compound & space group & system & method & remark & highest Γ-point phonon frequency [cm^-1] & experimental value \\
\hline
4H-zinc(II) sulfide & #186 & under 2.5 GPa pressure & PBEsol & without LO-TO splitting & 351 & ZnS (F-43m) at ambient pressure: highest zone-centre phonon = 277.5 cm⁻¹ (16 K, Raman scattering) \\
NiAu & #129 & - & r2SCAN & without LO-TO splitting & 250 & - \\
InB3N4 & P-43m & at 6 GPa & PBEsol & without LO-TO splitting & 1016 & - \\
Hg$_2$Zn$_3$Se$_4$Te & #160 & under 6 GPa pressure & Stillinger-Weber (force field) & without LO-TO splitting & 342 & - \\
B2 YZn & - & - & PBEsol & without LO-TO splitting & 148 & - \\
NiCu$_3$Al$_2$ & #164 & - & HSE06 & without LO-TO splitting & 298 & - \\
manganese aluminum & #221 & +1.6% equibiaxial strain in (110) & HSE06 & without LO-TO splitting & 285 & - \\
GaAl$_2$N$_3$ & #71 & -0.8% axial strain in the [010] direction & PBEsol & without LO-TO splitting & 643 & - \\
γ′-trinickel aluminide & - & +1.2% equibiaxial strain in (110) & HISS & without LO-TO splitting & 337 & - \\
Pt2CdGa & P4/mmm & - & PET-OMAD-S (machine-learned potential) & without LO-TO splitting & 213 & - \\
sodium carbodiimide & #12 & - & PBEsol & without LO-TO splitting & 2049 & - \\
SnSi2 & I41/amd & - & r2SCAN & without LO-TO splitting & 437 & - \\
KGaSiSeS$_3$ & #1 & - & HSEsol & without LO-TO splitting & 534 & - \\
Sr$_2$CoCu & #160 & - & HSE06 & doubtful; without LO-TO splitting & 182 & - \\
ordered Sn$_{0.6}$Ge$_{0.4}$S$_2$ & #164 & -2.4% (0001) biaxial strain, out-of-plane dimension fixed & r2SCAN+rVV10 & without LO-TO splitting & 400 & - \\
KNa$_2$Au$_3$SbP & #160 & - & PET-OMat-S+D3(BJ) (machine-learned potential) & without LO-TO splitting & 332 & - \\